Pb10O4(BO3)3I3 (Cc): theory against experiment

### Volume
| source | value | notes |
|---|---|---|
| DFT-r2SCAN | 20.62 Å³/atom | calculated |
| lab | 19.82 Å³/atom | 100 K, diffraction |